FNb2O7Sb [Cmmm], +3% biaxial strain in the (001) plane by HSE => calculated energy gap 2.70 eV
IrRu7 [Fm-3m], on the lattice of IrNi7 by GGA-PBEsol => N(E) within ~0.2 eV of EF 0.707 states/eV per atom
AgNi3 [Pm-3m] by BLYP => formation energy per atom 0.23 eV atom⁻¹
Ir3O8W [Immm] by HSE => magnetic moment 0.08 Bohr magnetons per atom
Mo2Sb3 [R-3c] by GGA-PBEsol => mass density 8.290 g/cc, mean nearest-neighbour distance 2.660 Å, unit-cell parameter a 6.241 Å, c 19.85 Å, mean distance d_avg of the 7 nearest atoms from the Mo site 2.758 Å
IrO4Sr2 [I4/mmm] by r²SCAN => B0 148 GPa; vs lab value: IrO4Sr2 (I41/acd): bulk modulus = 162 GPa (20 K, synchrotron powder XRD in a diamond anvil cell with helium)
BaIn2O4 [P2_1/m], +1.6% biaxial strain in the (100) plane by GGA-PBEsol => mean atomic volume 15.9 Å³/atom; vs lab value: unstrained BaIn2O4 (P21/c): volume = 14.68 Å³/atom (diffraction)
Cr4HfSe8 [P-3m1] by GGA-PBEsol => magnetic moment 0.85 Bohr magnetons per atom
CuLuO3 [Pm-3m], on the lattice of LaCuO3 by vdW-DF-cx => N(E) within ~0.2 eV of EF 0.220 states/eV per atom
Nb2Pd [P4/nmm] by HSE => calculated energy gap 0.00 eV
Ga5InP6 [Pmm2] by HSE06@PBE => calculated energy gap 2.14 eV
Al2CN2W5 [R-3m] by GGA-PBEsol => formation energy per atom -0.04 eV atom⁻¹
Ca2O6RhZn [C2/m], at 5 GPa by GGA-PBEsol => magnetic moment 0.25 Bohr magnetons per atom
SrSe2 [Pnnm] by r²SCAN => mean atomic volume 33.5 Å³/atom
Mg2MnO6Te [P1], spins up-up-down by optB86b-vdW+U => magnetic moment 0.17 Bohr magnetons per atom
S5SnZn4 [R-3m] by GGA-PBEsol => N(E) within ~0.2 eV of EF 0.129 states/eV per atom
CsKH2Cl4 [I422] by WC => effective mass of electrons 0.44 m₀
CsS2Tm [R-3m], +2% biaxial strain in the (0001) plane, other dimensions held by LDA (VWN) => magnetic moment 0.50 Bohr magnetons per atom
AsO6PbSbSr [F-43m] by HLE17 (remark: doubtful) => hole effective mass mh* harmonically averaged over directions 0.731 m₀
NbIr [P4/mmm] by MS2 => calculated energy gap 0.00 eV; vs lab value: NbIr (phase not stated): band gap = 0 eV (a metal, no gap)
C14H12O8S4 [P-1], at 4.5 GPa by DD-r2SCANH => calculated smallest direct gap 2.338 eV
Sc2SeTe2 [R-3m] by r2SCAN+rVV10 => C33 44.73 GPa, C44 14.54 GPa, isotropic Poisson ratio (VRH) 0.221
Cd3SnZnSe5 [R3m] by WC (remark: doubtful: it includes the strain energy of another functional's geometry) => formation energy per atom -0.49 eV atom⁻¹
HfSnS2Te2 [P-3m1] by DFT-LDA => N(E) within ~0.2 eV of EF 0.209 states/eV per atom
Ag3Co3W2 [Amm2], at 5 GPa by GGA-PBEsol => mean atomic volume 13.7 Å³/atom
Cu7Ir [P-6m2] by r2SCAN+rVV10 => N(E) within ~0.2 eV of EF 0.409 states/eV per atom
Cu2Ga2STe3 [P1], P1 order with 50% unlike pairs by HSE => unit-cell parameter a 5.912 Å, length of lattice vector b 5.879 Å, c 7.189 Å, mass density 5.604 g/cc, mean nearest-neighbour distance 2.434 Å
CaCuRuSi2 [F222], I-4m2 order by GGA-PBEsol => N(E) within ~0.4 eV of EF 0.537 states/eV per atom
VNb2Si2C5 [P3m1] by GGA-PBEsol => N(E) within ~0.2 eV of EF 0.527 states/eV per atom
OTeZr [P6_3mc] by r2SCAN+D3(BJ) => mean atomic volume 19.6 Å³/atom
Ag4Fe2Sn2Se7S [Pm] by OFR2 => largest atomic spin magnetic moment 3.236 μ_B
BaSe3Ti [Pm-3m] by GGA-PBEsol (remark: without LO-TO splitting) => ω_max(Γ) 225 cm-1